Simulation summary

crystal & symmetry & system & method & remark & result & measured \\
\hline
Bi2ScAlO6 & P4/mmm & at 8 GPa & PBE & - & volume 11.7 Å³ per atom & - \\
PbSnSTe & Pmm2 & -1.5% biaxial strain in the (001) plane & MACE-MPA-0 (machine-learned potential) & - & energy relative to the unstrained cell 2.953 meV/atom; mean in-plane stress, positive in tension -0.991 GPa & - \\
MoSeTe & Pm & +1.5% uniaxial strain along [001], other dimensions held & rev-vdW-DF2 & - & mean distance to the nearest neighbour 2.607 Å; shortest distance from Se to its first shell of neighbours 2.538 Å; longest distance from Se to its first shell of neighbours 2.563 Å & - \\
hexagonal-diamond Ge & P63/mmc & - & LAK & - & volume 24.3 Å³ per atom & Ge (Fd-3m): volume 22.64 Å³/atom (298 K, diffraction) \\
tetragonal La₂CoO₄ & I4/mmm & - & vdW-DF2 & doubtful: it includes the strain energy of another functional's geometry & formation energy -2.91 eV per atom & - \\
Si₂GeSn & P4̄m2 & +0.75% (001) biaxial strain & LDA & - & volume 24.0 Å³ per atom & - \\
Ta₃Nb₃Ge₂ & R32 & ε = +1.5% along [0001], all other strain components zero & PBEsol & - & density of states within about 0.2 eV of the Fermi level 1.216 states/eV per atom; energy relative to the unstrained cell 2.840 meV/atom; uniaxial stress, positive in tension 3.912 GPa & - \\
Ru₂NiCu & Cm & - & PBEsol & - & volume 12.3 Å³ per atom & - \\
Si & Pm-3m & at 5 GPa & PBEsol & - & density of states within about 0.2 eV of the Fermi level 0.408 states/eV per atom; mean Fermi velocity 13.30 10⁵ m/s & - \\
HfZr₂TiO₈ & Pmm2 & - & HSE06 & - & calculated band gap 3.78 eV & - \\
SbTe & Fm3̄m & - & PET-OMAD-S (machine-learned potential) & - & energy relative to the P-3m1 structure 93.75 meV/atom & - \\
face-centered cubic metallic silver & - & under uniaxial strain of +3.6% in the [110] direction & SCAN & doubtful: the differences between the cells may be largely numerical noise or rounding & density of states within about 0.2 eV of the Fermi level 0.269 states/eV per atom; mean Fermi velocity 14.45 10⁵ m/s & - \\
delafossite copper tantalum nitride & - & - & r2SCAN & - & volume 12.4 Å³ per atom & volume 12.38 Å³/atom (293 K, diffraction) \\
Al5InAsSb5 & Cm & - & r2SCAN & - & volume 29.2 Å³ per atom & - \\
chalcopyrite copper gallium ditelluride & I4̄2d & +0.8% (001) biaxial strain & PBE0 & - & calculated smallest direct gap 1.691 eV & unstrained CuGaTe2 (chalcopyrite, I-42d): band gap 1.23 eV \\
VMoP2 & P3m1 & - & LDA & - & density of states within about 0.2 eV of the Fermi level 0.520 states/eV per atom & - \\
AlWMo₂ & P2/m & -0.8% (100) biaxial strain & PET-OMat-S (machine-learned potential) & - & volume 15.5 Å³ per atom & - \\
cubic CsO₄Cl & F4̄3m & under uniaxial strain of -1% in the [110] direction & r2SCAN & doubtful & hole mass (harmonic mean over directions) 3.600 m_e & - \\
Mg₂CrWO₈ & Amm2 & - & PBEsol & - & volume 12.7 Å³ per atom & - \\
CdPSe₃ & - & free-standing 2D crystal & r2SCAN & doubtful & calculated band gap 1.82 eV & - \\
CdZnS₂ & R3m & - & PBE & without LO-TO splitting & highest zone-center phonon frequency 310 cm⁻¹ & - \\
La₂WS₆ & R3̄ & under 1.5 GPa pressure & PBE & doubtful & density of states within about 0.2 eV of the Fermi level 0.168 states/eV per atom & - \\
AgTe₃ & Im3̄m & - & MACE-MPA-0 (machine-learned potential) & - & lowest optical phonon at the zone centre (negative if imaginary) 55.01 cm⁻¹ & - \\
Cd₃ZnS₂Se₂ & Cmm2 & - & PBEsol+D3(BJ) & - & hole mass (harmonic mean over directions) 0.227 m_e & - \\
BiAlO₃ & R3m & under 5 GPa pressure & PBEsol+D3(BJ) & - & mean electron effective mass 0.27 electron masses & - \\
MnPdAgIn & F4̄3m & - & revPBE & - & volume 17.8 Å³ per atom & - \\
HoMn₂Fe₄Cd₆ & Immm & - & PBE & - & lattice constant a 5.148 Å; lattice constant b 9.349 Å; lattice constant c 9.557 Å & - \\
CaHgBiF & P4/nmm & - & PBEsol & doubtful: the cell is unstable against strain in DFT & elastic constant C11 49.15 GPa; elastic constant C12 52.07 GPa; elastic constant C13 32.65 GPa; elastic constant C33 44.46 GPa; elastic constant C44 -48.52 GPa & - \\
GeBiSbSe₄ & R3m & - & rVV10 & - & hole mass (harmonic mean over directions) 0.461 m_e & - \\
AuZn & R3̄m & - & PBE+D3 & - & volume 15.9 Å³ per atom & AuZn (Pm-3m): volume 15.58 Å³/atom (diffraction) \\
cubic monostrontium ruthenate & - & - & r2SCAN & doubtful: it includes the strain energy of another functional's geometry & formation energy -2.06 eV per atom & - \\
MnPS₃ (manganese thiophosphate) & C2/m & under uniaxial strain of -0.75% in the [010] direction & rev-vdW-DF2 & - & volume 19.8 Å³ per atom & - \\